First-principles data

At the r²SCAN level, CsCaBi (P4/nmm) shows an average volume per atom of 45.6 Å³ per atom. At the r²SCAN level, barium hydroxybromide (Ba(OH)Br) (Pnma) shows an average volume per atom of 22.0 Å³ per atom. At the r²SCAN level, V3Mn4Al (Pmmm) shows an average volume per atom of 13.6 Å³ per atom. According to r²SCAN, La3Al5TaO14 (C2) has an average volume per atom of 12.7 Å³ per atom. At the r²SCAN level, chalcopyrite-type LiPN2 shows an average volume per atom of 9.3 Å³ per atom. In the lab, it shows a volume of 9.31 Å³/atom (diffraction). According to r²SCAN, potassium tetrahydridozincate (K2ZnH4) (Pnma) has an average volume per atom of 16.2 Å³ per atom. At the r²SCAN+U level, Mn2Fe3W(PO4)6 (R3) shows an average volume per atom of 12.5 Å³ per atom. At the r²SCAN level, MnFe (Pmma) shows an average volume per atom of 13.4 Å³ per atom. At the r²SCAN level, NaNi4As12 (Im-3) shows an average volume per atom of 17.4 Å³ per atom. At the r²SCAN+rVV10 level, KCdAs (P4/nmm) shows an average volume per atom of 26.9 Å³ per atom. At the r²SCAN level, Y4Pd15Bi (P4/mmm) shows an average volume per atom of 17.2 Å³ per atom. According to revTPSS, TiAsTe (Immm) has an average volume per atom of 19.7 Å³ per atom. In experiments on it, the volume is 20.00 Å³/atom (153 K, diffraction). According to r²SCAN+rVV10, Ba(H2Se)(SeH)2 (Pmc2_1) has an average volume per atom of 20.3 Å³ per atom. At the r²SCAN+rVV10 level, SrPb3S4 (Pm-3m) shows an average volume per atom of 26.5 Å³ per atom. According to r²SCAN, paramelaconite (Cu4O3) has an average volume per atom of 11.8 Å³ per atom. Measurements on Cu4O3 (I41/amd) find a volume of 12.09 Å³/atom (diffraction). According to r²SCAN, CoPb2 (I4/mcm) has an average volume per atom of 22.3 Å³ per atom. According to r²SCAN+rVV10, RbNa2P (Pmmn) has an average volume per atom of 29.3 Å³ per atom. At the r²SCAN level, Mn3Sb (P6_3/mmc) shows an average volume per atom of 16.5 Å³ per atom. At the r²SCAN level, iron monoaluminide (FeAl) (P4/mmm) shows an average volume per atom of 12.6 Å³ per atom. In experiments on FeAl (Pm-3m), the volume is 12.32 Å³/atom (diffraction). At the rev-vdW-DF2 level, HfSb (Cmcm) shows an average volume per atom of 22.7 Å³ per atom. At the GGA-PBEsol level, Zr5Sn3O (P6_3/mcm) shows an average volume per atom of 19.2 Å³ per atom. At the r²SCAN level, wurtzite gallium phosphide (P6_3mc) shows an average volume per atom of 20.3 Å³ per atom. When GaP (F-43m) is measured, the volume is 20.24 Å³/atom (diffraction). According to r²SCAN, CoAsP (P2_1/c) has an average volume per atom of 14.1 Å³ per atom. According to HSE, pavonite (AgBi3S5) has an average volume per atom of 25.2 Å³ per atom. When it is measured, the volume is 24.46 Å³/atom (diffraction).